Computed values

hexagonal HgPb (P-6m2) was studied in PBEsol, where its density equals 12.67 g/cm³, its mean distance to the nearest neighbour equals 3.292 Å, its lattice constant a equals 3.423 Å, its lattice constant c equals 5.267 Å and its mean distance from the Hg site to its 12 nearest neighbours equals 3.357 Å.
cubic SiGe7 (P-43m) (ε_biax = +1% in the (110) plane) was studied in PBEsol, where its density equals 4.859 g/cm³, its mean distance to the nearest neighbour equals 2.443 Å, its shortest distance from Si to its first shell of neighbours equals 2.426 Å, its longest distance from Si to its first shell of neighbours equals 2.438 Å and its strain normal to the (110) plane equals -0.450 %.
Within PBEsol, tetragonal BaHfS3 (P4mm) is found to have a density of 5.675 g/cm³, a mean distance to the nearest neighbour of 2.664 Å, a lattice constant a of 4.940 Å, a lattice constant c of 4.941 Å and a mean distance from the Ba site to its 4 nearest neighbours of 3.472 Å.
Within PBEsol, hexagonal Ta3CN2 (P63/mmc) is found to have a density of 14.78 g/cm³, a mean distance to the nearest neighbour of 2.226 Å, a lattice constant a of 2.951 Å and a lattice constant c of 17.37 Å.
tetragonal PbZnTe2 (I4/mcm) was studied in PBEsol, where its density equals 8.187 g/cm³, its mean distance to the nearest neighbour equals 3.162 Å, its lattice constant a equals 7.495 Å, its lattice constant c equals 7.622 Å and its mean distance from the Pb site to its 4 nearest neighbours equals 3.126 Å.
Within PBEsol, KInSe2 (I-42d) is found to have a density of 4.078 g/cm³, a mean distance to the nearest neighbour of 2.746 Å, a lattice constant a of 7.506 Å, a lattice constant c of 9.016 Å and a mean distance from the K site to its 4 nearest neighbours of 3.236 Å.
trigonal CrMnBi2 (P-3m1) was studied in PBE, where its density equals 9.245 g/cm³, its mean distance to the nearest neighbour equals 2.873 Å, its lattice constant a equals 4.218 Å, its lattice constant c equals 6.119 Å and its mean distance from the Bi site to its 6 nearest neighbours equals 2.876 Å.
trigonal SnPtS4 (P-3m1) was studied in rVV10, where its density equals 5.736 g/cm³, its mean distance to the nearest neighbour equals 2.526 Å, its lattice constant a equals 3.678 Å, its lattice constant c equals 10.93 Å and its mean distance from the S site to its 3 nearest neighbours equals 2.526 Å.
Within r²SCAN, orthorhombic Ba2AuSbSe4 (Pmmm) is found to have a density of 5.956 g/cm³, a mean distance to the nearest neighbour of 2.966 Å, a lattice constant a of 4.430 Å, a lattice constant b of 5.957 Å, a lattice constant c of 9.606 Å and a mean distance from the Se site to its 6 nearest neighbours of 3.189 Å.
HgZn2O3 (P3m1) was studied in PBE, where its density equals 7.448 g/cm³, its mean distance to the nearest neighbour equals 2.025 Å, its lattice constant a equals 3.352 Å, its lattice constant c equals 8.692 Å and its mean distance from the Hg site to its 4 nearest neighbours equals 2.276 Å.
Within PBE, hexagonal Ga2H3P3O9 (P63/m) is found to have a density of 2.999 g/cm³, a mean distance to the nearest neighbour of 1.538 Å, a lattice constant a of 8.120 Å, a lattice constant c of 7.356 Å and a mean distance from the Ga site to its 6 nearest neighbours of 1.999 Å. When Ga2H3P3O9 (P63/m) is measured, a = 7.914, c = 7.241 Å (diffraction).
ε-FeSi was studied in PBEsol, where its density equals 6.517 g/cm³, its mean distance to the nearest neighbour equals 2.260 Å, its lattice constant a equals 4.406 Å and its mean distance from the Fe site to its 13 nearest neighbours equals 2.520 Å. Measurements on it find a density of 6.162 g/cm³ (X-ray) and a = 4.483 Å.
Within PBE+D3(BJ), Ta4Se7S (Cm) is found to have a density of 8.553 g/cm³, a mean distance to the nearest neighbour of 2.560 Å, a lattice constant a of 25.92 Å, a lattice constant b of 3.406 Å, a lattice constant c of 5.911 Å and a β of the conventional cell of 103.2 °.
B82 Ni2In was studied in r²SCAN, where its density equals 9.418 g/cm³, its mean distance to the nearest neighbour equals 2.508 Å, its lattice constant a equals 4.268 Å, its lattice constant c equals 5.191 Å and its mean distance from the Ni site to its first shell of neighbours equals 2.716 Å. As measured, it has a = 4.18, c = 5.13 Å (B82).
Within r²SCAN, trigonal TiZr2O6 (P-3m1) is found to have a density of 5.774 g/cm³, a mean distance to the nearest neighbour of 2.117 Å, a lattice constant a of 3.558 Å, a lattice constant c of 8.560 Å and a mean distance from the Ti site to its 8 nearest neighbours of 2.112 Å.
K2LiFeF6 (P-3m1) was studied in PBE, where its density equals 2.828 g/cm³, its mean distance to the nearest neighbour equals 2.160 Å, its lattice constant a equals 5.838 Å, its lattice constant c equals 5.073 Å and its mean distance from the K site to its 12 nearest neighbours equals 3.031 Å.
BaNiOSe (Cmcm) was studied in PBE, where its density equals 5.939 g/cm³, its mean distance to the nearest neighbour equals 2.279 Å, its lattice constant a equals 4.094 Å, its lattice constant b equals 12.80 Å, its lattice constant c equals 6.211 Å and its mean distance from the Ni site to its 2 nearest neighbours equals 1.939 Å.
Within PBE, CdZnS2 (R-3m) is found to have a density of 5.383 g/cm³, a mean distance to the nearest neighbour of 2.616 Å, a lattice constant a of 3.740 Å, a lattice constant c of 18.48 Å and a mean distance from the S site to its 6 nearest neighbours of 2.655 Å.
Pb3Si (P3m1) was studied in PBEsol, where its density equals 7.719 g/cm³, its mean distance to the nearest neighbour equals 2.753 Å, its lattice constant a equals 4.546 Å, its lattice constant c equals 15.62 Å and its mean distance from the Pb site to its 4 nearest neighbours equals 2.879 Å.
Within PBE, cubic Si3C5 (P-43m) (ε_biax = -1.5% in the (001) plane) is found to have a density of 3.301 g/cm³, a mean distance to the nearest neighbour of 1.732 Å, a shortest distance from C to its first shell of neighbours of 1.653 Å, a longest distance from C to its first shell of neighbours of 1.865 Å and a strain normal to the (001) plane of 0.848 %.
Within PBE, tetragonal Cs2RbF3 (I4/mmm) is found to have a density of 4.170 g/cm³, a mean distance to the nearest neighbour of 2.917 Å, a lattice constant a of 4.251 Å, a lattice constant c of 18.00 Å and a mean distance from the F site to its 6 nearest neighbours of 3.004 Å.
WAl2 (Cmmm) was studied in LDA, where its density equals 8.971 g/cm³, its mean distance to the nearest neighbour equals 2.641 Å, its lattice constant a equals 3.652 Å, its lattice constant b equals 11.73 Å, its lattice constant c equals 4.111 Å and its mean distance from the W site to its 12 nearest neighbours equals 2.757 Å.
alpha′-Ag3In (Pm-3m) (+1% uniaxial strain along [001]) was studied in PBE (remark: doubtful: the k-mesh, or the interpolation on it, may be too coarse), where its density equals 9.596 g/cm³, its mean distance to the nearest neighbour equals 2.978 Å, its shortest distance from In to its first shell of neighbours equals 2.978 Å, its longest distance from In to its first shell of neighbours equals 3.002 Å and its mean transverse strain equals -0.600 %.
rhombohedral SnGeCO (R3m) was studied in PBEsol, where its density equals 6.239 g/cm³, its mean distance to the nearest neighbour equals 2.074 Å, its lattice constant a equals 3.680 Å, its lattice constant c equals 14.94 Å and its mean distance from the Sn site to its 4 nearest neighbours equals 2.199 Å.